First-principles data

According to DFT (PBE), CuAu-ordered GaInP₂ in No. 115 has a volume of 23.5 Å³/atom.

According to DFT (PBE), ErHfNi₄ in No. 164 has a volume of 14.4 Å³/atom.

According to SevenNet-l3i5 (machine-learned potential), Sc₂InAlO₆ in No. 187 (at 16 GPa) has a volume of 11.1 Å³/atom.

At the PET-OMat-S (machine-learned potential) level, InGa2Al2P5 in Imm2 shows a volume of 21.9 Å³/atom.

According to DFT (PBEsol), bcc tantalum (+0.5% biaxial strain in the (001) plane) has a volume of 17.8 Å³/atom. Experimentally, unstrained Ta (Im-3m) has a volume of 18.01 Å³/atom (diffraction).

According to DFT (PBE), Ba₂BiTaO₆ in No. 25 (+3% uniaxial strain along [001]) has a volume of 18.5 Å³/atom.

According to SevenNet-l3i5 (machine-learned potential), LaNbO₄ (lanthanum niobate) in No. 26 has a volume of 14.2 Å³/atom. When LaNbO4 (C2/c) is measured, the volume is 13.95 Å³/atom (diffraction).

At the DFT (PBEsol) level, NaCrO₂ (sodium chromite) in No. 12 (+3% biaxial strain in the (001) plane) shows a volume of 10.4 Å³/atom.

According to DFT (PBEsol), In2PAs in R3m has a volume of 26.7 Å³/atom.

At the DFT (r2SCAN) level, niobium iron antimonide half-Heusler shows a volume of 17.3 Å³/atom.

According to DFT (LDA), Cs₂ZnSeSO₆ in No. 166 (+0.5% biaxial strain in the (0001) plane) has a volume of 15.8 Å³/atom.

According to rigid-ion Morse (force field), MgZn₃O₄ in No. 25 (-1.6% uniaxial strain along [100]) has a volume of 11.7 Å³/atom.

According to DFT (LDA), CdZnS₂ in No. 156 has a volume of 21.0 Å³/atom.

At the GFN1-xTB (tight binding) level, CoNi₃Si₈ in No. 12 (+1% uniaxial strain along [010]) shows a volume of 14.6 Å³/atom.

According to PET-MAD-S 1.6 (machine-learned potential), Zr₃Mo₃C₂N₄ in No. 156 has a volume of 11.5 Å³/atom.

According to MACE-MPA-0 (machine-learned potential), NbOsO4 in Cmmm has a volume of 11.6 Å³/atom.